First-principles data

| Formula | Symmetry | Case | Method | Remark | net magnetization [μB per atom] | lab value |
|---|---|---|---|---|---|---|
| CrSSe | P3m1 | +1% biaxial strain in the (0001) plane | rev-vdW-DF2 | - | 0.7 | - |
| Fe3CoPt3Ni5 | Pmmm | - | revPBE | - | 1.3 | - |
| L10 FePt | P4/mmm | -0.5% biaxial strain in the (001) plane | PW91 | - | 1.6 | unstrained FePt (P4/mmm): net moment = 1.7 μB/atom |
| MnCuTe2 | P-3m1 | on the lattice of MnFeTe2 | DFT-PBEsol | - | 0.7 | - |
| orthorhombic Mn5FeSn2 | Amm2 | under 15 GPa | rVV10 | - | 1.1 | - |
| trigonal FeNi3Si2 | P-3m1 | - | DFT-PBE | - | 0.2 | - |
| VTe2 | - | 2D sheet, uniaxial ΔL/L0 = +1.5% along the in-plane direction orthogonal to a shortest lattice vector | DFT (LDA) | - | 0.2 | - |
| VOBr | - | 2D sheet, -0.75% equibiaxial in-plane strain | DFT-PBEsol | - | 0.7 | - |
| FeAl | Pm-3m | - | RPBE | - | 0.4 | - |
| rhombohedral Bi2AlFeO6 | R3 | +3% strain along [0001], no Poisson relaxation | mBJ | not the ground state | 0.5 | - |
| cubic CoCuCr4O8 | F-43m | - | DFT-PBEsol | not the ground state; doubtful | 0.6 | - |
| orthorhombic FePtPdNi | Pmmm | biaxial ε∥ = -1.2%, (010) plane | DFT-PBE | - | 1.2 | - |
| trigonal Li6TiCr2F18 | P-3m1 | - | DFT-r2SCAN | - | 0.1 | - |
| trigonal FeCo4Ni | P3m1 | biaxial ε∥ = -0.5%, (0001) plane | optB88-vdW | - | 1.6 | - |
| rhombohedral NiAg | R-3m | - | DFT-PBEsol | doubtful | 0.1 | - |
| cubic CrTe2 | Pa-3 | - | DFT (LDA) | - | 0.8 | CrTe2 (P-3m1): saturation moment per atom = 0.5667 μB |
| FeCoB2 | Amm2 | - | DFT-PBE | - | 0.2 | - |
| MoVS4 | P-6m2 | - | rev-vdW-DF2 | - | 0.1 | - |
| cubic Ga2MnSi | Fm-3m | - | DFT (LDA) | not the ground state | 0.8 | - |
| Sr2TiRuO6 | I4/m | +1% biaxial strain in the (001) plane, other dimensions held | DFT-PBE | - | 0.2 | - |
| L10 FePd | P4/mmm | at 1.5 GPa | DFT-r2SCAN | - | 1.8 | FePd (alloy, Fm-3m) at ambient pressure: saturation moment per atom = 1.685 μB (magnetic induction) |
| MnPdF4 | Cmmm | spins alternating (010) planes | DFT-PBEsol | - | 0.0 | - |
| orthorhombic Mn3Co3Sn2 | Amm2 | biaxial ε∥ = -2%, (001) plane | DFT (LDA) | - | 1.1 | - |
| tetragonal FeCoNi | I4mm | biaxial ε∥ = +2%, (100) plane | DFT-PBE | - | 1.7 | unstrained Fe0.3333Co0.3333Ni0.3333 (alloy, Fm-3m): saturation moment per atom = 1.7 μB (5 K, SQUID magnetometry) |